rhombohedral V₆AgSe₈ (#148) by HSE06 -> average DOS within approximately ±0.4 eV of the Fermi level 0.372 states/eV per atom
Ni3Se2 (Cmcm) by PBEsol -> atomic volume 13.4 Å³/atom; vs observed: Ni3Se2 (R32): volume = 15.22 Å³/atom (diffraction)
M-Nb2O5 (I4/mmm), -1% uniaxial strain along [110] by r2SCAN+SOC -> atomic volume 14.1 Å³/atom; vs observed: unstrained Nb2O5 (I4/mmm): volume = 14.29 Å³/atom (diffraction)
Ta2TiMo9 (Immm) by SevenNet-l3i5 (machine-learned potential) -> lowest zone-center optical phonon frequency (negative if imaginary) 92.23 cm-1